Calculated properties

At the DFT (r2SCAN) level, CaSr3O4 (Pm-3m, No. 221) shows an electronic permittivity by r2SCAN of 3.53. According to DFT (r2SCAN), InSe (Pnma) has an electronic permittivity by r2SCAN of 7.91. As measured, InSe (layered, R3m) has an electronic permittivity of 7 (along c, reflectivity). According to DFT (r2SCAN), Nb9TaSc10O40 (C2, No. 5) has an electronic permittivity by r2SCAN of 5.17. At the DFT (r2SCAN) level, silver monochloride (AgCl) (P63/mmc, No. 194) shows an electronic permittivity by r2SCAN of 3.73. When AgCl (Fm-3m) is measured, the electronic permittivity is 4 (square of refractive index). According to DFT (r2SCAN), Ca7Ge4Cl28 (P-1, No. 2) has an electronic permittivity by r2SCAN of 2.58. At the DFT (r2SCAN) level, HfPbO4 (Cmmm, No. 65) shows an electronic permittivity by r2SCAN of 5.16. At the DFT (r2SCAN) level, GeSiAs2 (Cm) shows an electronic permittivity by r2SCAN of 4.89. At the DFT (r2SCAN) level, BeCs2GeTe4 (Cc, No. 9) shows an electronic permittivity by r2SCAN of 6.04. According to DFT (r2SCAN), KTa(BO3)2 (R-3) has an electronic permittivity by r2SCAN of 3.17. According to DFT (r2SCAN), WMg2BaN4 (P3121, No. 152) has an electronic permittivity by r2SCAN of 5.06. At the DFT (r2SCAN) level, CaPb4Te5 (I4/m) shows an electronic permittivity by r2SCAN of 17.17. At the DFT (r2SCAN) level, RhAlMgO4 (Imma, No. 74) shows an electronic permittivity by r2SCAN of 4.45.